Computed values

We ran band alignment (HSE06, as a correction to r²SCAN+rVV10) on the (010) surface of Zn2AsI in Pna21 (against: water) and found that its margin for making hydrogen at pH 7 by HSE06 is 0.59 eV, its margin for making oxygen at pH 7 by HSE06 is 0.50 eV and its limiting margin for splitting neutral water by HSE06 is 0.50 eV.
When rhombohedral Sb2Se3 in R-3m is calculated with HSE06+D3, the energy of formation is -0.26 eV per atom. Experiment gives Sb2Se3 (Pnma) a formation enthalpy of -128 kJ/mol (at 298.15 K, by direct synthesis calorimetry).
We ran DFT-r2SCAN on tetragonal Na3LiMg2Zn2F12 in I4_1/acd and found that its calculated least direct gap is 5.75 eV.
When RhPO4 in Pnma is calculated with DFT-r2SCAN, the density is 5.08 g/cm³, the energy above competing phases is 11 meV/atom and the cohesive energy is 5.07 eV/atom.
When trigonal NaBa2LaPt2Zn2C12 in P-3m1 is calculated with r²SCAN+rVV10, the net moment is 0.00 μB per atom.
We ran DFT-r2SCAN on cubic B3P in Pa-3 and found that its density is 2.22 g/cm³, its energy above competing phases is 218 meV/atom and its cohesive energy is 5.64 eV/atom.
We ran DFT-r2SCAN on monoclinic Ru8Zn2Si6H in Pm (spin-paired calculation) and found that its calculated band gap is 0.00 eV.
When RaAcS2 in R-3m (face: (0 0 1), rich: Ra) is calculated with DFT-r2SCAN, the surface energy of the lowest termination of (001) at the Ra-rich limit is 0.42 J/m² and the work function of the lowest termination of (001) at the Ra-rich limit is 2.76 eV.
We ran DFT-r2SCAN on trigonal KY2AuO4 in P-3m1 and found that its electron mass in the lightest direction is 0.47 mₑ, its electron mass in the heaviest direction is 1.36 mₑ, its electrons' distance to the next band at their edge is 0.99 eV, its electrons' least distance to the next band, among the states near their edge is 0.62 eV, its distance from the electrons' edge to the other spin's is 0.00 eV and its hole mass in the lightest direction is 0.76 mₑ.
When monoclinic Rb2K2Bi2Si2O7(CO3)2 in C2 is calculated with DFT-r2SCAN, the electron mass in the lightest direction is 0.79 mₑ, the electron mass in the heaviest direction is 1.33 mₑ, the electrons' distance to the next band at their edge is 0.35 eV, the electrons' least distance to the next band, among the states near their edge is 0.16 eV, the distance from the electrons' edge to the other spin's is 0.00 eV and the hole mass in the lightest direction is 2.12 mₑ.
We ran r²SCAN+U, scaled to measurement on orthorhombic CaCdBe(SO4)F4 in Amm2 and found that its energy of Mn²⁺'s emission from r2SCAN+U is 2.48 eV.
When the (01-12) facet of rhombohedral Ir5Ge3 in R-3m is calculated with DFT-r2SCAN, the surface energy is 1.75 J/m².
We ran DFT-r2SCAN on orthorhombic ScGaTe3 in Pnma and found that its net moment is 0.00 μB per atom.
We ran DFT-r2SCAN on Y5InAs4 in Cmcm and found that its net moment is 0.00 μB per atom.
We ran r²SCAN+rVV10 on the (310) facet of monoclinic K2Cd3Te4 in C2/c and found that its surface energy is 0.36 J/m².
We ran r²SCAN+rVV10 on orthorhombic CsYCdSe3 in Cmcm and found that its net moment is 0.00 μB per atom.
When trigonal Ir5Al4Si2 in P-3m1 is calculated with DFT-r2SCAN, the net moment is 0.00 μB per atom.
When perovskite SrBiO3 is calculated with DFT-r2SCAN, the density is 7.38 g/cm³, the energy above competing phases is -4 meV/atom and the cohesive energy is 4.49 eV/atom.
We ran DFT-r2SCAN on tetragonal Bi2O2Te in I4/mmm and found that its electronic permittivity by r2SCAN is 13.28.
When Ba12Br5F19 in P-62m is calculated with DFT-r2SCAN, the volume is 21.0 Å³ per atom.
When monoclinic Pt15TcS16 in C2/m is calculated with r²SCANh, the volume is 17.2 Å³ per atom.
When the (001) surface of Mg9Zn2O10(OH)F in P2/m is calculated with band alignment (HSE06, as a correction to r²SCAN+rVV10), the limiting barrier from CdTe by HSE06 is 0.39 eV, the barrier for holes from CdTe by HSE06 at the most stable face is 0.39 eV and the barrier for electrons from CdTe by HSE06 at the most stable face is 3.40 eV.
We ran DFT-r2SCAN on cubic K3La(O2)3 in P2_13 and found that its hole self-trapping energy is 1.18 eV, its depth of the self-trapped hole's level is 2.57 eV and its depth of the level of a hole self-trapped on O is 2.57 eV.
We ran r²SCAN+rVV10 on hexagonal CsNb3Sb5 in P6/mmm and found that its mean surface energy of the equilibrium shape is 0.49 J/m², its share of the equilibrium shape on its main form of face is 53 %, its flatness of the equilibrium shape is 2.96, its elongation of the equilibrium shape is 1, its sphericity of the equilibrium shape is 0.77 and its formation energy of a 5 nm particle is -0.231 eV per atom.